First-principles data

In experiments on TaPd3 (I4/mmm), a = 3.88, c = 7.978 Å (D022). With GGA-PBEsol, we obtain for D022 TaPd3 in I4/mmm a cell parameter a of 3.876 angstrom and a lattice parameter c of 7.952 angstrom.

In experiments on TiCl2 (P-3m1), a = 3.561, c = 5.875 Å. With optB88-vdW, we obtain for CdI2-type TiCl2 a cell parameter a of 3.420 angstrom and a lattice parameter c of 6.076 angstrom.

In the lab, ErSi2 (P6/mmm) shows a = 3.79, c = 4.085 Å (AlB2 type). With r²SCAN+D4, we obtain for hexagonal ErSi2 a cell parameter a of 4.042 angstrom and a lattice parameter c of 3.878 angstrom.

When Nb3Au (Pm-3n) is measured, a = 5.21 Å (A15). With vdW-DF-cx, we obtain for A15 Nb3Au a cell parameter a of 5.184 angstrom.

Experimentally, InSe (R3m) has a = 4.002, c = 24.961 Å (gamma polytype, rhombohedral, X-ray diffraction). Calculations on rhombohedral InSe with RPBE (remark: it relaxed far from the starting structure) yield a cell parameter a of 4.150 angstrom and a lattice parameter c of 31.398 angstrom.

As measured, ZnAs (Pbca) has a = 5.677, b = 7.28, c = 7.559 Å (X-ray diffraction, on the paper's own axes). With GGA-PBE, we obtain for CdSb-type ZnAs a cell parameter a of 5.744 angstrom, a cell length b of 7.324 angstrom and a lattice parameter c of 7.641 angstrom.

As measured, Hf2InC (P63/mmc) has a = 3.31 Å (powder, X-ray diffraction). With BEEF-vdW, we obtain for Hf2InC MAX phase in P63/mmc a cell parameter a of 3.327 angstrom and a lattice parameter c of 14.912 angstrom.

With AM05, we obtain for monoclinic AlBr3 in P21/c (remark: it relaxed far from the starting structure) a cell parameter a of 9.769 angstrom, a cell length b of 11.304 angstrom, a lattice parameter c of 16.365 angstrom and a lattice angle β of 96.21 °.